First-principles data

We ran r²SCAN+rVV10 on a 2D sheet of WNbSe4 [C2/m, #12] (2-layer stack) and found that its electron work function is 5.60 eV.
We ran PBEsol on vacancy-ordered double perovskite PtCs2Cl6 [Fm-3m, #225] and found that its average volume per atom is 29.4 Å³ per atom. Experiment gives it a volume of 29.35 Å³/atom (diffraction).
When Fe [Fm-3m] is calculated with PBEsol (remark: doubtful), the average volume per atom is 9.8 Å³ per atom. Measurements on Fe (Im-3m) find a volume of 11.64 Å³/atom (10 K, diffraction).
When ZnCdTiSnO6 [R3] is calculated with PBEsol, the formation energy referenced to the R3 phases of Cd2TiSnO6 and Zn2TiSnO6 is 2.898 meV per atom.